First-principles data

Pb2Si3C4Ge [I-4m2] was studied in TM, where its cell volume per atom equals 15 Å³/atom.

Within rev-vdW-DF2, monoclinic AlTi [No. 11] is found to have a cell volume per atom of 16 Å³/atom.

Measurements on unstrained Ag (Fm-3m) find a volume of 17.05 Å³/atom (293 K, diffraction). Within PBEsol, fcc Ag (under biaxial strain of -0.75% in the (110) plane) is found to have a cell volume per atom of 17 Å³/atom.

Experiment gives GaTe (C2/m) a volume of 29.94 Å³/atom (diffraction). hexagonal GaTe was studied in HSE06+D3, where its cell volume per atom equals 31 Å³/atom.